DFT results

compound & space group & system & functional & volume [Å³ per atom] & measured \\
\hline
Ga$_3$B$_2$As$_4$Sb & R3m & - & r2SCAN+D3(BJ) & 19.7 & - \\
trigonal Se & P3121 & - & r2SCAN+D3(BJ)+SOC & 27.1 & volume = 26.10 Å³/atom (diffraction) \\
AlTi$_5$ & P$\bar{6}$m2 & at p = 10 GPa & HSE06 & 15.9 & - \\
WV2Si6 & C222 & - & PET-OMAD-S (machine-learned potential) & 12.7 & - \\
Mg$_2$ScTaO$_6$ & R3 & biaxial ε$_∥$ = +0.75%, (0001) plane & MACE-MPA-0 (machine-learned potential) & 11.5 & - \\
Ca$_3$In$_3$S$_3$I$_2$Cl & Cm & - & r2SCAN+rVV10 & 30.5 & - \\
Rb$_2$CaF$_4$ & I4/mmm & - & HSE06 & 20.1 & - \\
ZnV$_4$GaC$_2$ & P$\bar{6}$m2 & - & r2SCAN & 11.8 & - \\
InZn & Pmmn & - & SG4 & 20.2 & - \\
SnGe$_2$Te$_3$ & Cm & - & r2SCAN & 30.0 & - \\
YRhBC & P4/nmm & - & r2SCAN+SOC & 13.2 & - \\
LiHS (lithium hydrosulfide) & Ama2 & - & optPBE-vdW & 15.9 & volume = 15.90 Å³/atom (diffraction) \\